Simulation summary

formula; space group; lab value; method; V/N [Å³ per atom]
intermetallic Ti2NiIr9; P4/mmm, #123; -; DFT-r2SCAN; 14.0
Cs3I2Cl; P-3m1; -; r²SCAN+rVV10; 50.8
LaPt2AlSi (lanthanum platinum aluminum silicide); P4/nmm, #129; -; DFT-r2SCAN; 18.9
intermetallic Zr4CuAl; P4/mcc, #124; -; DFT-r2SCAN; 20.0
intermetallic Nb4Mn3Ru; Pmmm, #47; -; DFT-r2SCAN; 14.6
La2MgNi4Ge3 (lanthanum magnesium nickel germanide); P-4m2, #115; -; DFT-r2SCAN; 17.4
C34H28O2; P-1; -; r²SCAN+rVV10; 9.2
Tl2TcBr2F4; C2/m, #12; -; r²SCAN+rVV10; 21.0
BaSnAs (barium tin arsenide); P4/nmm, #129; -; r²SCAN+rVV10; 33.7
CeAgNSe; P4/nmm, #129; -; DFT-r2SCAN; 18.9
CsYSnTe3 (cesium yttrium tin telluride); P21/m, #11; -; r²SCAN+rVV10; 40.1
intermetallic ScTiRhPt; F-43m, #216; -; DFT-r2SCAN; 16.2
ScFe2NiC (scandium iron nickel carbide); P4/mmm, #123; -; DFT-r2SCAN; 11.8
RbNaSeO3; P-3m1; -; DFT-r2SCAN; 16.7
CoRhGe (cobalt rhodium germanide); P4/nmm, #129; -; DFT-r2SCAN; 13.3
strontium; R-3m, #166; Sr (Fm-3m): volume = 56.32 Å³/atom (diffraction); DFT-r2SCAN; 56.6
K2CuRhBr6; Fm-3m; -; r²SCAN+rVV10; 26.4
intermetallic Mg5CuGa4; P4/mmm, #123; -; DFT-r2SCAN; 17.9
intermetallic V3Al2; C2/c, #15; -; DFT-r2SCAN; 13.9
RbLuTe4 (rubidium lutetium telluride); P4/nbm, #125; -; r²SCAN+rVV10; 34.2
intermetallic HfRu5Al4; P4/mmm, #123; -; DFT-r2SCAN; 14.0
CrGa2Sb2 (chromium gallium antimonide); Ibam, #72; -; DFT-r2SCAN; 20.8
intermetallic Pd9In2Bi; P4/mmm, #123; -; DFT-r2SCAN; 16.4
YAgSn2Se4 (yttrium silver tin selenide); P2/m, #10; -; r²SCAN+rVV10; 25.4
Pr2GeO4(CN2); P-1, #2; -; DFT-r2SCAN; 14.1
Sc2Co12Si7 (scandium cobalt silicide); P-6, #174; -; DFT-r2SCAN; 11.9
Rb2LiNbCl6; C2/m; -; r²SCAN+rVV10; 25.4
NaInZrBr6 (sodium indium zirconium bromide); P-31c, #163; -; r²SCAN+rVV10; 33.3
K2ThPuTe4 (potassium thorium plutonium telluride); P2/m, #10; -; r²SCAN+rVV10; 36.7
Cs2PtI2Cl4; I4/mmm, #139; -; r²SCAN+rVV10; 31.9
C10H8BrNO3; P21, #4; volume = 10.64 Å³/atom (100 K, diffraction); r²SCAN+rVV10; 10.3
Cs2NpBr6 (cesium neptunium bromide); Fm-3m, #225; -; r²SCAN+U; 39.0